{"formula": "dicesium trisulfide", "sg": "Cmc21", "xc": "PET-MAD-S 1.6 (machine-learned potential)", "cell volume per atom [Å³ per atom]": 34.8, "lab value": "volume = 34.21 Å³/atom (diffraction)"}